DFT results

Crystal & Space group & Case & Method & Remark & Result & observed \\
\hline
orthorhombic Mg$_{2}$InPN$_{4}$ & #31 & - & DFT-HSE06 & - & calculated least direct gap 3.24 eV; calculated band gap with spin-orbit coupling 3.22 eV & - \\
rhombohedral Ag$_{4}$Mn$_{3}$O$_{8}$ & #155 & - & r2SCAN+U & - & net magnetic moment 0.60 μB/atom & - \\
CrB-type molybdenum monoboride & - & (100) face & RPBE & - & adsorption energy of CO by RPBE -2.09 eV & - \\
tetragonal KZnAs & #129 & - & r2SCAN+rVV10 & - & elongation of the equilibrium shape 1; flatness of the equilibrium shape 2.3; share of the equilibrium shape on its main form of face 51 %; mean surface energy of the equilibrium shape 0.38 J/m²; formation energy of a 5 nm particle -0.482 eV per atom; sphericity of the equilibrium shape 0.81 & - \\
CaNiGa6 & P4/mmm & - & DFT-r2SCAN & - & net magnetic moment 0.00 μB/atom & - \\
rhombohedral MgIn$_{2}$Se$_{2}$S$_{2}$ & #166 & - & r2SCAN+rVV10 & - & net magnetic moment 0.00 μB/atom & - \\
cubic UNi$_{4}$Cu & #216 & (211) face & DFT-r2SCAN & - & surface energy 2.20 J/m2 & - \\
triclinic Gd$_{7}$Ni$_{8}$TiO$_{16}$ & #2 & - & DFT-HSE06 & - & volume 15.1 Å³/atom & - \\
monoclinic Zr$_{8}$C$_{4}$N$_{3}$ & #12 & - & DFT-r2SCAN & - & adsorption energy of F by r2SCAN -2.197 eV & - \\
GeSb2Se4 & R3m & (10-17) surface & r2SCAN+D4 & may be polar & surface energy 0.37 J/m2 & - \\
calcium ferrite-type strontium indate & - & - & DFT-r2SCAN & - & shear modulus 72 GPa; Young's modulus 185 GPa & - \\
Zr2Cu & C2/m & - & DFT-r2SCAN & - & formation energy -0.08 eV/atom & Zr2Cu (I4/mmm): formation enthalpy = -32.85 kJ/mol (high-temperature calorimetry) \\
tetragonal Li$_{3}$CuAg$_{4}$ & #139 & (100) face & the study of adsorption in HSE06 (starting from r2SCAN's structures) & - & adsorption energy of COOH by HSE06 -0.98 eV; adsorption energy of COOH less that of HCOO by HSE06 1.443 eV; adsorption energy of HCOO by HSE06 -2.42 eV & - \\
clinoenstatite-type magnesium metagermanate & - & - & DFT-r2SCAN & - & density 4.43 g/cm³; energy above competing phases -8 meV/atom; cohesive energy 5.17 eV/atom & MgGeO3 (ilmenite, R-3): density = 4.97 g/cm³ \\
tetragonal Ru$_{2}$Sn$_{3}$ & #121 & (112) face & RPBE & - & adsorption energy of H by RPBE -0.63 eV & - \\
Ti5VC6 & C2/m & - & DFT-r2SCAN & - & shear modulus 203 GPa; Young's modulus 488 GPa & - \\